- galena (lead sulfide), initial space group R3m: MACE-MPA-0 (machine-learned potential) Poisson's ratio (Hill average) 0.284, longitudinal speed of sound in a polycrystal 3.387 km/s, transverse speed of sound in a polycrystal 1.861 km/s, elastic Debye temperature 205.2 K; vs experiment: Poisson's ratio = 0.28 (galena, isotropic mean value for mineral), longitudinal speed of sound = 3.77 km/s (galena), transverse speed of sound = 1840 m/s (cubic, 298 K), Debye temperature = 228 K
- c-silicon: LDA Poisson's ratio (Hill average) 0.224, Vickers hardness (empirical estimate) 9.901 GPa, longitudinal speed of sound in a polycrystal 8.791 km/s, transverse speed of sound in a polycrystal 5.245 km/s, elastic Debye temperature 641.4 K; vs experiment: Poisson's ratio = 0.23 (substrate), Knoop hardness = 1150 kgf/mm² (cubic, 298 K), longitudinal speed of sound = 8430 m/s, transverse speed of sound = 5.35 km/s (298 K, isotropic average from elastic moduli), Debye temperature = 625 K (diamond, mean value)
- zinc-blende tin carbide [F4̄3m, #216]: RPBE Poisson's ratio (Hill average) 0.205, Vickers hardness (empirical estimate) 12.10 GPa, longitudinal speed of sound in a polycrystal 5.836 km/s, transverse speed of sound in a polycrystal 3.556 km/s, elastic Debye temperature 453.7 K
- zinc-blende gallium arsenide [F4̄3m, #216]: PBE Poisson's ratio (Hill average) 0.228, Vickers hardness (empirical estimate) 6.019 GPa, longitudinal speed of sound in a polycrystal 4.750 km/s, transverse speed of sound in a polycrystal 2.818 km/s, elastic Debye temperature 322.4 K; vs experiment: Poisson's ratio = 0.24, Knoop hardness = 7.5 GPa, longitudinal speed of sound = 5150 m/s, transverse speed of sound = 3.35 km/s (single crystal, 300 K, piezoelectrically active shear mode), Debye temperature = 345 K (calorimetric, low-temperature T^3 limit of the heat capacity)
- cubic strontium zirconate [Pm3̄m, #221]: PBE Poisson's ratio (Hill average) 0.256, longitudinal speed of sound in a polycrystal 7.260 km/s, transverse speed of sound in a polycrystal 4.156 km/s, elastic Debye temperature 563.4 K; vs experiment: SrZrO3 (Pnma): Poisson's ratio = 0.25
- rock-salt magnesium selenide: r2SCAN Poisson's ratio (Hill average) 0.216, longitudinal speed of sound in a polycrystal 5.553 km/s, transverse speed of sound in a polycrystal 3.342 km/s, elastic Debye temperature 402.7 K
- cubic perovskite calcium titanate: r2SCAN Poisson's ratio (Hill average) 0.252, longitudinal speed of sound in a polycrystal 9.442 km/s, transverse speed of sound in a polycrystal 5.440 km/s, elastic Debye temperature 796.7 K; vs experiment: CaTiO3 (Pnma): Debye temperature = 750 K; CaTiO3 (orthorhombic, Pnma): longitudinal speed of sound = 8.84 km/s (polycrystal); CaTiO3 (perovskite, Pnma): Poisson's ratio = 0.25, transverse speed of sound = 5.07 km/s (isotropic aggregate)
- cubic Si₇C [P4̄3m, #215]: GFN1-xTB (tight binding) Poisson's ratio (Hill average) 0.288, Vickers hardness (empirical estimate) 7.889 GPa, longitudinal speed of sound in a polycrystal 8.751 km/s, transverse speed of sound in a polycrystal 4.774 km/s, elastic Debye temperature 595.2 K
- cubic perovskite strontium hafnate: PBEsol Poisson's ratio (Hill average) 0.250, longitudinal speed of sound in a polycrystal 6.420 km/s, transverse speed of sound in a polycrystal 3.705 km/s, elastic Debye temperature 510.0 K; vs experiment: SrHfO3 (orthorhombic perovskite, Pnma): longitudinal speed of sound = 6118 m/s (ceramic, 298 K, 91% dense, ultrasonic pulse-echo), transverse speed of sound = 3531 m/s (ceramic, 298 K, 91% dense, ultrasonic pulse-echo), Debye temperature = 490 K (ceramic, from elastic constants, 91% dense, ultrasonic pulse-echo)
- rock-salt scandium arsenide [Fm3̄m, #225]: PBEsol Poisson's ratio (Hill average) 0.247, longitudinal speed of sound in a polycrystal 5.798 km/s, transverse speed of sound in a polycrystal 3.362 km/s, elastic Debye temperature 410.1 K
- cubic Sn₃N₄ (tin nitride) [I4̄3d, #220]: PBE Poisson's ratio (Hill average) 0.282, Vickers hardness (empirical estimate) 5.358 GPa; vs experiment: Sn3N4 (γ, spinel, Fd-3m): Vickers hardness = 11 GPa
- CsBr [Pm-3m], on the lattice of CsCl: PBEsol Poisson's ratio (Hill average) 0.275, longitudinal speed of sound in a polycrystal 3.088 km/s, transverse speed of sound in a polycrystal 1.720 km/s, elastic Debye temperature 176.7 K; vs experiment: unstrained CsBr (CsCl structure, Pm-3m): Poisson's ratio = 0.266 (293 K, Hill average of single-crystal constants, ultrasonic pulse); unstrained CsBr (CsCl type, Pm-3m): longitudinal speed of sound = 2.491 km/s (single crystal, 286 K, Hill average of single-crystal constants, ultrasonic pulse), transverse speed of sound = 1.408 km/s (single crystal, 298 K, Hill average of single-crystal constants, ultrasonic pulse), Debye temperature = 118 K (298 K, diffraction, X-ray Debye-Waller factors)